Simulation summary

formula & symmetry & case & theory & remark & result & measured \\
\hline
Sr$_{2}$Mn$_{3}$Sb$_{2}$O$_{2}$ & No. 139 & spins ferromagnetic & r²SCAN & - & D(E) averaged from about 0.4 eV below to about 0.4 eV above E$_{F}$ 0.359 states/eV per atom; spin polarisation near the Fermi level -29.65 %; largest local magnetic moment (spin contribution) 4.318 Bohr magnetons & Sr2Mn3Sb2O2 (I4/mmm): ordered moment 3.4 μB (for Mn, 4 K, neutron powder diffraction) \\
BaMgAg & No. 129 & - & r²SCAN & - & volume per atom 32 Å³ per atom & - \\
CSi5 & R32 & -1% biaxial strain in the (0001) plane & GFN1-xTB (tight binding) & - & ΔE vs. the undeformed cell 2.417 meV atom⁻¹; average in-plane stress (tensile positive) -2.239 GPa & - \\
TaRh & No. 221 & on the lattice of ScRh & WC & - & optical reflectivity at a wavelength of 589 nm 32.35 %; refractive index n (λ = 589 nm) 2.478; extinction coefficient k at 589 nm 1.599; refractive index n (λ = 193 nm) 1.038; extinction coefficient k at 193 nm 2.723 & - \\
RbKSc$_{2}$S$_{4}$ & No. 187 & - & PET-MAD-S 1.6+D3(BJ) (machine-learned potential) & - & volume per atom 23 Å³ per atom & - \\
Ag$_{2}$CdGeSe$_{3}$Te & No. 8 & - & SOGGA & - & volume per atom 27 Å³ per atom & - \\
Co2Sn3 & P-4c2 & -1% biaxial strain in the (001) plane & PBEsol & - & volume per atom 17 Å³ per atom & - \\
CsGaCl3 & Pm-3m & - & PBEsol & without LO-TO splitting & top zone-centre optical mode 179 cm⁻¹ & - \\
BaAuSn & No. 194 & - & HSE06 & - & computed band gap E$_{g}$ 0.0 eV & - \\
FeRhPt & No. 129 & - & PBEsol+DMFT & - & largest long-lived d-shell local moment in the paramagnetic state 2.292 Bohr magnetons; max. d-shell μ$_{inst}$ 2.658 Bohr magnetons & - \\
VW$_{3}$O$_{8}$ & No. 44 & - & r²SCAN & - & volume per atom 11 Å³ per atom & - \\
ScHBrI & No. 156 & - & r²SCAN+D3(BJ) & - & formation energy from the elements -1.5 eV atom⁻¹ & - \\
VCr & Imma & - & vdW-DF3-opt1 & - & volume per atom 12 Å³ per atom & - \\
LiGa2PSe2 & I-4m2 & - & r²SCAN & - & reciprocal of the direction-averaged inverse hole effective mass 0.455 m₀; median energy of optical transitions 5.478 eV & - \\
Pb$_{3}$MgS$_{4}$ & No. 123 & - & PBEsol & - & volume per atom 24 Å³ per atom & - \\
hexagonal diterbium trioxide & - & +2% biaxial strain in the (0001) plane, other dimensions held & PBEsol & - & minimum first-shell distance around Tb 2.241 Å & - \\